[MACE-MPA-0 (machine-learned potential)] Li2TlAsCl6 in R-3, No. 148: mean atomic volume = 28.0 Å3/atom
[DFT (PBEsol)] 4H-zinc(II) sulfide in P6_3mc, No. 186: mean atomic volume = 19.2 Å3/atom; vs measured: volume 19.81 Å³/atom (4-layer polytype, diffraction)
[HSE06 hybrid DFT] intermetallic V3Zn6Al2Ga in C2/m, No. 12, at 2 GPa: mean atomic volume = 13.7 Å3/atom
[DFT (PBEsol)] Cd4Zn2SeS3Te2 in C2: mean atomic volume = 26.2 Å3/atom
[r2SCAN meta-GGA] sodium silver sulfide NaAgS in Cmme, No. 67: mean atomic volume = 23.9 Å3/atom
[DFT-LDA] In3B2As5 in R3m, No. 160: mean atomic volume = 21.6 Å3/atom
[DFT (PBEsol)] RhPdCu6 in P4/mmm: mean atomic volume = 12.1 Å3/atom
[DFT (PBEsol)] intermetallic NbAuLi in Cmme, No. 67, at 6 GPa: mean atomic volume = 15.0 Å3/atom
[PET-OMAD-S (machine-learned potential)] copper silver gallium bromide CuAgGa2Br8 in C2, No. 5, at 4.5 GPa: mean atomic volume = 24.4 Å3/atom
[r2SCAN meta-GGA] intermetallic BaPtZnAl2 in I4mm, No. 107: mean atomic volume = 21.8 Å3/atom
[HSEsol] mercury zinc selenide Hg2ZnSe3 in P3m1, No. 156: mean atomic volume = 26.2 Å3/atom
[SevenNet-l3i5 (machine-learned potential)] intermetallic ZnIr2Sn2 in C2/m, No. 12: mean atomic volume = 18.7 Å3/atom
[r2SCAN meta-GGA] zirconium niobium molybdenum nitride ZrNbMo2N4 in Pmm2, No. 25: mean atomic volume = 10.6 Å3/atom
[vdW-DF3-opt1] CuGa3As2Se2 in P-4m2, No. 115: mean atomic volume = 22.3 Å3/atom
[PET-OMat-S (machine-learned potential)] TaCu2 in Fmmm: mean atomic volume = 14.0 Å3/atom
[r2SCAN meta-GGA] tantalum niobium carbide TaNbC in Fmmm, No. 69: mean atomic volume = 13.0 Å3/atom
[OFR2] intermetallic Ta5Ru in P4/mmm, No. 123: mean atomic volume = 17.0 Å3/atom
[DFT (PBEsol)] AgGaSiSe4 in I-4: mean atomic volume = 23.8 Å3/atom
[PET-OMat-S (machine-learned potential)] Li2CdSiSe4 in I-4, No. 82, uniaxially strained by -2.4% along [100]: mean atomic volume = 24.7 Å3/atom
[r2SCANh] CdZnHg2Se3Te in Cm, No. 8: mean atomic volume = 28.9 Å3/atom
[Stillinger-Weber (force field)] Cd2Zn2S3Se in R3m, No. 160: mean atomic volume = 23.1 Å3/atom
[WC] intermetallic RuAl5 in P2/m, No. 10: mean atomic volume = 15.1 Å3/atom
[DFT (PBEsol)] Mg2ZnO3 in Immm, at 8 GPa: mean atomic volume = 9.1 Å3/atom
[r2SCAN meta-GGA] Mg2GeO4 in Fd-3m, -1.5% uniaxial strain along [001]: mean atomic volume = 10.0 Å3/atom; vs measured: unstrained Mg2GeO4 (Fd-3m): volume 10.01 Å³/atom (diffraction)